Computed values

PET-OMat-S (machine-learned potential) run on Y3PdZn2 [No. 123] finished: elastic modulus C44 = 32.73 GPa, polycrystalline Poisson's ratio ν (Hill average) = 0.295, isotropic aggregate V_P = 4.180 km s⁻¹, transverse elastic wave velocity in the polycrystal = 2.253 km s⁻¹, Debye temperature from elastic wave velocities = 265.5 K
HSE06 run on GaAl6P4As3 [No. 160] finished: theoretical smallest direct gap = 2.490 eV
PBEsol run on Ti3SnO8 [C222] finished: average lattice thermal conductivity at room temperature = 6.279 W/mK, isotropic average of the lattice thermal conductivity tensor at room temperature in the absence of isotopic disorder = 6.303 W/mK
LAK run on BaCaAu2 [P4/mmm] finished: atomic volume = 29.6 Å³/atom
optB88-vdW run on W4Rh [No. 87] finished: theoretical energy band gap = 0.00 eV
LDA run on UCdNAs [No. 166] finished: total magnetic moment per atom = 0.24 Bohr magnetons per atom
r²SCAN run on Nb3CrC4 [No. 221] (remark: doubtful) finished: ΔE_mix vs. Fm-3m NbC and Fm-3m CrC = 11.95 meV/atom
PET-OMAD-S (machine-learned potential) run on Ga3PAsBi [Imm2] finished: bulk modulus B_0 = 57 GPa
PET-MAD-S 1.6+D3(BJ) (machine-learned potential) run on Ga5AsSb4 [Cm] finished: Debye temperature from elastic wave velocities = 266.2 K
HSE06 run on Zn5S4Se [No. 160] finished: min. optical phonon freq. at Γ (imag. as negative) = 44.51 cm^-1
r²SCAN+rVV10 run on CaPdRuGe2 [No. 119] finished: ΔE_f = -0.67 eV atom⁻¹
r²SCAN+SOC run on ScIrGa2 [No. 63], at 1.5 GPa finished: density of states N(E) averaged over approximately E_F ± 0.2 eV = 0.530 states/eV per atom
HSE06 run on BaAuZn2Ga [No. 107] (remark: doubtful: it includes the strain energy of another functional's geometry) finished: ΔE_f = -0.41 eV atom⁻¹
GFN1-xTB (tight binding) run on Ga2Al2As3Sb [No. 35], +2% [010] uniaxial strain finished: min. optical phonon freq. at Γ (imag. as negative) = 38.77 cm^-1
r²SCAN+D3(BJ) run on Cs2Ag2SiC3 [No. 25] finished: atomic volume = 32.6 Å³/atom
PBEsol run on InCdGaF6 [No. 149], +3.6% biaxial strain parallel to (0001) finished: static relative permittivity = 12.4
PET-OMAD-S (machine-learned potential) run on MgHgSn2P4 [No. 82] finished: bulk modulus B_0 = 61 GPa
LC-ωPBE run on Sn2Ge2STe3 [No. 160] finished: theoretical smallest direct gap = 4.995 eV
r²SCAN run on BaRhIrSi2 [No. 119] finished: intrinsic resistivity at 300 K = 17.2 μΩ cm
EV93 run on NaCaBN2 [I-4m2] (remark: doubtful) finished: m_h* (harmonic average over directions) = 4.472 m_0
TASK run on CsAgS [P4/nmm] (remark: doubtful) finished: m_h* (harmonic average over directions) = 1.049 m_0
r²SCAN run on AgCNS [No. 160], +1.5% [1-100] uniaxial strain finished: atomic volume = 22.8 Å³/atom [observed: unstrained AgCNS (C2/c): volume = 17.71 Å³/atom (diffraction)]
HSE03 run on KNa2TlCl4 [P2/m] finished: bulk modulus B_0 = 21 GPa
MACE-MPA-0 (machine-learned potential) run on GaAlBP3 [P3m1] finished: elastic modulus C44 = 40.29 GPa, polycrystalline Poisson's ratio ν (Hill average) = 0.294, hardness (Vickers, empirical estimate) = 6.451 GPa, isotropic aggregate V_P = 6.851 km s⁻¹, transverse elastic wave velocity in the polycrystal = 3.700 km s⁻¹, Debye temperature from elastic wave velocities = 471.1 K